Simulation summary

Sb4S5 [P21] by r²SCAN+D3(BJ) -> volume per atom 29.3 Å3/atom
RhCuAl2 [P4/mmm, tetragonal] by r2SCAN meta-GGA -> volume per atom 13.1 Å3/atom
CsSr2O6I [R3] by BLYP+D3(BJ) -> volume per atom 18.5 Å3/atom
Hf4Si2CN [P-3m1, trigonal] by DFT (PBEsol) -> volume per atom 14.8 Å3/atom
Ir2Mg3 [P-3m1, trigonal] by PET-OMat-S (machine-learned potential) -> volume per atom 18.4 Å3/atom
NiAs-type magnesium selenide, ε_biax = +1.5% in the (0001) plane by r²SCAN+D3(BJ) -> volume per atom 20.5 Å3/atom
HfZrSe2Te2 [C2/m, monoclinic] by HSE06+D3(BJ) -> volume per atom 26.2 Å3/atom
Ti5Ag [Cmmm, orthorhombic] by DFT (PBEsol) -> volume per atom 16.6 Å3/atom
Tl2H2I3Br [Fmm2, orthorhombic] by PET-MAD-S 1.6 (machine-learned potential) -> volume per atom 32.5 Å3/atom
In4AlPAs4 [Imm2, orthorhombic], P = 3 GPa by r2SCAN meta-GGA -> volume per atom 25.6 Å3/atom
ZrSiC2 [Pmn21, orthorhombic] by DFT (PBEsol) -> volume per atom 11.5 Å3/atom
CaFe2S4 [I4/m, tetragonal] by SevenNet-l3i5 (machine-learned potential) -> volume per atom 19.0 Å3/atom
MgCu2S2 [R-3m] by PET-OMAD-S (machine-learned potential) -> volume per atom 15.5 Å3/atom
RuCd2 [P4/mmm, tetragonal] by DFT (PBEsol) -> volume per atom 20.6 Å3/atom
NiBiTe [Pmn21] by SevenNet-0 (machine-learned potential) -> volume per atom 23.5 Å3/atom
MgBiO3 [R-3, rhombohedral] by r2SCAN meta-GGA -> volume per atom 13.5 Å3/atom
WMo3SSe7 [P3m1] by r²SCAN+D3(BJ) -> volume per atom 20.1 Å3/atom
Mg5Se2Te3 [I-4m2, tetragonal], [001] axis strained uniaxially by +0.8% by r2SCAN meta-GGA -> volume per atom 30.6 Å3/atom
RuCoGa2 [C2/m, monoclinic] by r²SCAN+rVV10 -> volume per atom 12.5 Å3/atom
Ba4AsP11 [P1, triclinic] by optB88-vdW -> volume per atom 26.3 Å3/atom
Sr3MgAg2 [P4/mmm, tetragonal] by HISS -> volume per atom 33.4 Å3/atom
In3Al2GaSb6 [P31m, trigonal], ε_biax = +0.75% in the (0001) plane by PBE0-1/3 -> volume per atom 32.0 Å3/atom
Hf3VC4 [Pm-3m] by r2SCAN meta-GGA -> volume per atom 11.7 Å3/atom
ScRhZn4 [F-43m, cubic], [001] axis strained uniaxially by +1.2% by r2SCAN meta-GGA -> volume per atom 14.4 Å3/atom
BeAg2SnTe3Se [P1, triclinic] by PET-OMAD-S (machine-learned potential) -> volume per atom 27.9 Å3/atom
Co2FeAl [Fm-3m], -2.4% uniaxial strain along [001] by HSE06 hybrid DFT -> volume per atom 11.4 Å3/atom
Ba2SSe [R-3m, rhombohedral] by PET-OMat-S (machine-learned potential) -> volume per atom 35.5 Å3/atom
Ta2Mo3 [Fmmm, orthorhombic] by DFT-LDA -> volume per atom 15.9 Å3/atom
antimony monohydride [Ama2, orthorhombic] by DFT-LDA -> volume per atom 18.7 Å3/atom
V2ZrTiN4 [Cmmm, orthorhombic] by r2SCAN meta-GGA (remark: not the ground state; doubtful) -> volume per atom 9.8 Å3/atom
WRh2Al3 [P4/mmm, tetragonal] by DFT (PBEsol) -> volume per atom 13.8 Å3/atom
beta-As2Te3 [R-3m], -1.6% biaxial strain in the (0001) plane by r²SCAN+D3(BJ) -> volume per atom 27.7 Å3/atom; vs lab value: unstrained As2Te3 (C2/m): volume 28.35 Å³/atom (300 K, diffraction)